Calculated properties

crystal	symmetry	case	functional	remark	result	lab value
BeK4PAs	R3m	[1-100]–[0001] shear strain: +2.25%	HSE06@PBE	-	calculated E_gap 1.59 eV	-
VHfO4	Pmn21	-	DFT-PBEsol	-	near-Fermi-level density of states (DOS, window half-width ≈ 0.4 eV) 0.419 states/eV per atom; largest local spin magnetic moment μ_spin 0.984 μB; total energy with respect to the I-4m2 structure -1.69 meV/atom	-
cubic TiBaO3	-	+1.5% biaxial strain parallel to (110)	CHGNet 0.3.0 (machine-learned potential)	-	volume 13.4 Å^3/atom	unstrained TiBaO3 (Pm-3m): volume 12.89 Å³/atom (diffraction)
Fe2CsSe3	Cmcm	-	DFT-PBE	not the ground state	volume 28.8 Å^3/atom	-
FeNaAs	P4/nmm	-1% biaxial strain parallel to (001)	DFT-PBE	-	net spin moment 0.00 μB/atom	-
SnGe7	Amm2	-1% uniaxial strain along [100]	PET-OMAD-S (machine-learned potential)	-	E(ε) − E(0) 0.659 meV/atom; uniaxial stress σ (positive in tension) -0.890 GPa	-
InAuMg2	Pmm2	-	DFT-PBE	-	volume 21.1 Å^3/atom	-
1T-SnSSe	-	-	HSEsol	-	calculated E_gap 1.39 eV	SnSSe (alloy, P-3m1): band gap 1.59 eV (nanostructure, diffuse reflectance)